CoRh (space group P3m1, no. 156) was studied in r2SCAN+rVV10, where its net magnetization equals 1.3 μB/atom.
BiFeO₆PbSr (space group F4̄3m, no. 216) was studied in GGA-PBEsol (remark: not the ground state), where its maximum spin magnetic moment on a single atom equals 2.410 μ_B.
A two-dimensional crystal of cadmium chloride was studied in GGA-PBEsol, where its computed energy band gap equals 4.0 eV.
Within r²SCAN, Bi₂Li₃Na₃ (space group P3m1, no. 156) is found to have a computed Eg (direct) of 0.617 eV.
cubic barium zirconate (space group Pm3̄m, no. 221) (ε_[111] = -0.8%, uniaxial) was studied in HSEsol, where its computed energy band gap equals 4.6 eV. When unstrained BaZrO3 (cubic perovskite, Pm-3m) is measured, the band gap is 5.33 eV.
Within HSE06@PBE, Cs2SnBr2I4 (space group Imm2) (+0.8% uniaxial strain along [001]) is found to have a computed energy band gap of 1.2 eV. Experiment gives Cs2SnBr2I4 (alloy, Fm-3m) a band gap of 1.4 eV (film, from diffuse reflectance spectra).
Within GGA-PBEsol, HfZr3O8 (space group Amm2) (-3% biaxial strain in the (001) plane) is found to have a maximum first-shell bond length around oxygen of 2.634 Å and a strain along the (001) plane normal of 1.549 %.
dicesium trisulfide (space group Cmc2₁, no. 36) was studied in r²SCAN, where its hole conductivity effective mass (directional harmonic mean) equals 3.718 m₀.
Within GGA-PBEsol, HfZrO4 (space group C2/m) is found to have a shortest distance between zirconium and a neighbouring atom of 2.182 Å.
Within GFN1-xTB (tight binding), rock-salt TiN (space group Fm-3m) (+3.6% biaxial strain in the (001) plane) (remark: without LO-TO splitting) is found to have a highest Γ-point phonon frequency of 356 cm⁻¹.
Cd₂HgS₂Se (space group P3m1, no. 156) (under +3% shear between [0001] and [112̄0]) was studied in GGA-PBE (remark: doubtful: so small a gap may close between the k-points), where its computed energy band gap equals 0.1 eV.
B2 MoW (ε_[111] = -4.5%, uniaxial) was studied in GGA-PBEsol, where its electronic density of states near the Fermi level (within about 0.2 eV) equals 0.523 states/eV per atom, its strain energy equals 39.77 meV/atom and its σ_uniaxial (tensile > 0) equals -19.12 GPa.
CGe₂Si₂Sn (space group P3m1, no. 156) (biaxially strained by +2% in the (0001) plane) was studied in r²SCAN, where its volume equals 20 Å³/atom.
A two-dimensional crystal of platinum disulfide was studied in GGA-PBEsol, where its average in-plane Young's modulus of the sheet equals 81.47 N/m.
Within RPBE, B3 zinc oxide (biaxially strained by -1% in the (111) plane) is found to have a volume of 13 Å³/atom. As measured, unstrained ZnO (P63mc) has a volume of 11.90 Å³/atom (298 K, diffraction).
In₂LuN₄Sc (space group Cm, no. 8) was studied in GGA-PBE (remark: doubtful), where its hole conductivity effective mass (directional harmonic mean) equals 0.355 m₀.
Within GGA-PBEsol, CdMgS₂ (space group R3m, no. 160) is found to have a frequency of the lowest Γ-point optical mode (negative values denote imaginary frequencies) of 57.76 cm⁻¹.
C₁₂Th (space group Fm3̄m, no. 225) (constrained to the ThB₁₂ lattice) was studied in r²SCAN, where its electronic density of states near the Fermi level (within about 0.4 eV) equals 0.314 states/eV per atom.
Within r²SCAN, CaP₄Pd₄Zr (space group C2/m, no. 12) (biaxially strained by -1% in the (100) plane) is found to have a unit-cell parameter a of 10.82 Å, a b of 3.967 Å, a cell parameter along the c axis of 8.006 Å, a density ρ of 7.077 g/cm^3, a ⟨dNN⟩ of 2.418 Å and a smallest first-neighbour distance of calcium of 3.073 Å.
Within PET-OMAD-S (machine-learned potential), CdO₃Zn₂ (space group Imm2, no. 44) (biaxially strained by +0.75% in the (100) plane) is found to have a volume of 13 Å³/atom.
Within DFT-LDA, zinc-blende GaSb (space group F-43m) (+2% uniaxial strain along [111]) is found to have a frequency of the lowest Γ-point optical mode (negative values denote imaginary frequencies) of 223.6 cm⁻¹.
Within GGA-PBE, β-silicon nitride (space group P6₃/m, no. 176) (ε_[112̄0] = +3%, uniaxial) is found to have a computed energy band gap of 4.4 eV. When unstrained Si3N4 (amorphous) is measured, the band gap is 5.0 eV (298 K).
Within GGA-PBEsol, Ga₄InP₅ (space group R3m, no. 160) is found to have a volume of 21 Å³/atom.
Within GGA-PBEsol, As₂Ga₃Sb (space group Imm2, no. 44) (biaxially strained by -3% in the (100) plane) is found to have a maximum first-shell bond length around antimony of 2.588 Å and a strain along the (100) plane normal of 2.066 %.